crystal; symmetry; system; functional; remark; result; measured
rhombohedral Al7 As3 P2 Sb2; #160; (101̄0) biaxial strain, ε = -1.5%; PET-MAD-S 1.6 (machine-learned potential); -; softest optical mode frequency at q = 0 (negative if unstable) 35.64 cm^-1; -
rhombohedral Al5 As1 Bi2 Sb2; #160; -; r2SCAN meta-GGA; -; hole effective mass mh* harmonically averaged over directions 0.126 m_0; -
orthorhombic B4 V1 Zr2; #71; -; DFT-LDA; -; electronic density of states near the Fermi level (within about 0.2 eV) 0.408 states/eV per atom; -
monoclinic As3 Cu1 Sn2; #9; -; r2SCAN meta-GGA; -; computed band gap Eg 0.00 eV; -
CdHg4SSe4; I-4m2; -; DFT (PBEsol); without LO-TO splitting; highest-frequency Γ mode without LO–TO splitting 232 cm^-1; -
orthorhombic Nb3 Pt2 Ta5; #38; -; DFT-LDA; -; computed band gap Eg 0.00 eV; -
ZnPb2S3; Immm; -; HSE06 hybrid DFT; doubtful; hole effective mass mh* harmonically averaged over directions 0.276 m_0; -
B3P2Sb; P3m1; -0.75% biaxial strain in the (0001) plane; DFT (PBEsol); -; V/N 13.4 Å³ per atom; -
hexagonal Hf1 Ni1 P1; #187; (0001) biaxial strain, ε = -1.2%; PET-OMAD-S (machine-learned potential); -; V/N 14.0 Å³ per atom; -
tetragonal Cu1 Fe2 Pd3; #123; -; WC; -; net magnetization 1.13 μ_B/atom; -
tetragonal Mo1 Pt2 W1; #123; -; PET-OMAD-S (machine-learned potential); without LO-TO splitting; highest-frequency Γ mode without LO–TO splitting 221 cm^-1; -
monoclinic C1 Ge2 Pb1 Si3 Sn1; #6; -; HSE06 hybrid DFT; -; highest Gamma-point phonon wavenumber of the calculated cell 891.0 cm^-1; -
D1a WNi₄; -; -; PET-OMat-S (machine-learned potential); -; V/N 11.7 Å³ per atom; volume = 11.67 Å³/atom (diffraction)
orthorhombic C1 Si6 Sn1; #25; -; r2SCAN+rVV10; -; E_form 0.25 eV atom⁻¹; -
Ga5AlSb6; P3m1; -; r2SCAN+rVV10; -; V/N 28.6 Å³ per atom; -
rhombohedral Ag4 As2 Sr1; #166; -; MS-B86bl; -; E_form -0.34 eV atom⁻¹; -